Calculated properties

SiO2 (P6222, #180) by PBE → m_e* 0.52 m0 [experimental value: SiO2 (amorphous): electron mass = 0.5 m_e (film, tunnelling effective mass, thermally grown thin oxide, Fowler-Nordheim tunnelling)]
PbSO4 (Pmn21, #31) by HSE06@PBE → theoretical E_g^dir 5.464 eV
KRb2AsF6 (Fm-3m, #225), sheared by +2.25% between the [001] and [110] axes by PBEsol (remark: doubtful) → hole conductivity effective mass (directional harmonic mean) 1.883 m0
ordered Sc0.5In0.5N (P4/mmm, #123), +1% [110] uniaxial strain, lateral dimensions fixed by GW (G0W0@PBE) → theoretical band gap 0.85 eV
GaAl2P3 (Cc, #9), (001) biaxial strain, ε = -1.5% by PBEsol → a-axis length 6.588 Å, b-axis length 11.41 Å, c lattice constant 6.726 Å, D_calc 3.011 g/cm^3, mean nearest-neighbor separation 2.340 Å, shortest center-to-vertex distance in the P coordination polyhedron 2.337 Å
PtSTe (P3m1, #156), under 0.5 GPa pressure by LDA → theoretical band gap 0.00 eV
ordered Al0.5Ga0.5N (R-3m, #166), cell parameters taken from ScGaN2 by PBEsol → lowest zone-center optical phonon frequency (negative if imaginary) 64.64 cm-1, average electronic part of the relative permittivity 7.739, directionally averaged long-wavelength refractive index 2.782 [experimental value: Al0.5Ga0.5N (alloy, P63mc): electronic permittivity = 4.4 (film, in the basal plane, infrared ellipsometry)]
MoNbAs2 (P-6m2, #187), sheared by +3.6% between the [1-100] and [11-20] axes by r2SCAN → density of states within about 0.2 eV of the Fermi energy 0.642 states/eV per atom
ordered Ta0.5Nb1.5AsN (Pmm2, #25) by PBEsol → density of states within about 0.2 eV of the Fermi energy 0.211 states/eV per atom
TiSi2O6 (C222, #21), (100) biaxial strain, ε = -1.5% by PBEsol → maximum first-shell bond length around oxygen 1.795 Å, ε_⊥ (normal to the (100) plane) 1.558 %
InSe (Pnnm, #58), cell parameters taken from InS by PBEsol (remark: without LO-TO splitting) → maximum zone-center phonon frequency (no LO-TO splitting) 247 cm-1 [experimental value: unstrained InSe (gamma (layered), R3m): highest zone-centre phonon = 227 cm⁻¹ (Raman)]
Si9C (Imm2), +6.75% shear strain between [001] and [010] by PBEsol → density of states within about 0.2 eV of the Fermi energy 0.056 states/eV per atom, strain energy 20.98 meV/atom, shear stress 5.588 GPa